DFT results

| formula | space group | case | experimental value | theory | remark | result |
|---|---|---|---|---|---|---|
| LuGaSn2 | P4/nmm | - | - | r²SCAN | - | electronic DOS in a window of about ±0.2 eV centered on the Fermi energy 0.362 states/eV per atom |
| Ba2MnB2O6 | C2/m | ferromagnetically ordered | - | HSE06 | - | calculated bandgap energy 4.70 eV |
| C5H12Cl2N4OZn | P-1 | - | - | r²SCAN+D3(BJ) | - | electron effective mass m* 3.26 m_e |
| Fe2Mn3Pt | P-3m1 | (0001) in-plane biaxial strain of -3.6%, no out-of-plane cell relaxation | - | LDA | - | magnetic moment per atom 1.70 μ_B/atom |
| Ba2Lu2O5 | Ima2 | - | - | MACE-MPA-0 (machine-learned potential) | - | G_Hill 44.01 GPa; polycrystalline Young's modulus (Hill) 114.2 GPa; isotropic Poisson ratio (VRH) 0.298; longitudinal sound velocity vl (polycrystalline) 4.617 km s⁻¹; speed of sound (shear waves, polycrystal) 2.478 km s⁻¹; ΘD (elastic) 313.6 K |
| Cr2OSBr2 | Pmmn | pressurized to 1.5 GPa | - | HSE06 | - | magnetic moment per atom 1.00 μ_B/atom |
| Li2MgC2O6 | R-3 | - | - | PBEsol | doubtful | electron effective mass m* 1.84 m_e |
| Fe7Pt2Co5 | P4/mmm | pressurized to 12 GPa | - | r²SCAN | - | electronic DOS in a window of about ±0.4 eV centered on the Fermi energy 0.520 states/eV per atom; spin polarisation in the vicinity of the Fermi level -52.22 %; largest local magnetic moment (spin contribution) 3.023 μB |
| epsilon-Fe | - | - | Fe (Im-3m): Young's modulus = 197 GPa (refined iron); Fe (bcc, Im-3m): shear modulus = 83 GPa | MEAM (force field) | - | G_Hill 46.79 GPa; polycrystalline Young's modulus (Hill) 128.8 GPa; C11 234.6 GPa; C12 157.8 GPa; C13 124.6 GPa; C33 281.8 GPa |
| TlHgNO3Cl2 | P63/mmc | - | - | SevenNet-l3i5 (machine-learned potential) | - | atomic volume 22.2 Å³ per atom |
| rhombohedral HoOF | - | - | - | PBEsol | - | largest local magnetic moment (spin contribution) 3.863 μB |
| Ti2Cu3 | P4/nmm | +2.4% biaxial strain in the (001) plane | - | r²SCAN+D3(BJ) | - | calculated bandgap energy 0.00 eV |
| C10H16O5 | P1 | at 2 GPa | C10H16O5 (P1) at ambient pressure: volume = 8.60 Å³/atom (200 K, diffraction) | PET-OMAD-S+D3(BJ) (machine-learned potential) | - | atomic volume 7.2 Å³ per atom |
| W2AlInS8 | C2/m | C2/m configuration, 100% heteroatomic pairs | - | rMS-RPBEl | doubtful: it includes the strain energy of another functional's geometry | total-energy difference E − E(ordered Cm) -3.375 meV/atom |
| PdHg2Zn2 | R-3m | - | - | PBEsol | - | atomic volume 16.7 Å³ per atom |
| B2SbAs | Cm | under uniaxial strain of +3% in the [100] direction, other dimensions fixed | - | PBEsol | - | calculated bandgap energy 0.44 eV |
| Sc2BiSbO8 | Cmmm | - | - | HSE06 | - | calculated bandgap energy 2.07 eV |
| Ir7Ge2Si2 | P3m1 | - | - | LAK | doubtful: it includes the strain energy of another functional's geometry | formation enthalpy -0.15 eV atom⁻¹ |
| Hf2Pt2S6TeSe | P1 | - | - | LDA | doubtful: it includes the strain energy of another functional's geometry | formation enthalpy -1.07 eV atom⁻¹ |
| C4H10N4Se2 | P-1 | pressurized to 4 GPa | - | CAM-B3LYP | - | calculated bandgap energy 6.99 eV |
| KGaBiH | P3m1 | - | - | r²SCAN | - | atomic volume 26.0 Å³ per atom |
| monoclinic AlNbO4 | - | under uniaxial strain of +1.5% in the [010] direction, other dimensions fixed | - | DD-PBE0 | - | calculated bandgap energy 6.00 eV |
| Zn4NiAuGa2 | P4/mmm | on the lattice of Zn4NiCuGa2 | - | HISS | - | calculated bandgap energy 0.00 eV |
| Co3CuN | Pm-3m | - | - | r²SCAN | - | cell parameter a 3.724 Å; density 8.178 g/cm³; mean nearest-neighbour (NN) spacing 2.016 Å |
| La2YIn3S6 | C2/m | - | - | r²SCAN | - | speed of sound (shear waves, polycrystal) 2.122 km s⁻¹; ΘD (elastic) 232.5 K |
| Ba2SrY3Ag3In3 | Imm2 | - | - | r²SCAN | - | calculated bandgap energy 0.00 eV |
| ScCr2AlO6 | R3 | +1.6% uniaxial strain along [0001] | - | PBEsol | - | avg. transverse strain εT -0.457 % |
| Bi2Ga2Se3Te3 | R3m | - | - | r²SCAN+rVV10 | - | formation enthalpy -0.30 eV atom⁻¹ |
| TiTaAl | P63/mmc | - | - | PBEsol | without LO-TO splitting | highest Γ-point phonon frequency 357 cm⁻¹ |
| K5AgO2Se | P4/mmm | - | - | HSE06 | - | calculated min. direct gap 2.833 eV; hole eff. mass (directional harmonic avg.) 1.962 m_e |
| Hf2Ir | I4/mcm | - | - | PBEsol | - | calculated bandgap energy 0.00 eV |
| InAlAsSb | Pmmn | - | - | PBEsol+D3(BJ) | doubtful: it includes the strain energy of another functional's geometry | formation enthalpy 0.00 eV atom⁻¹ |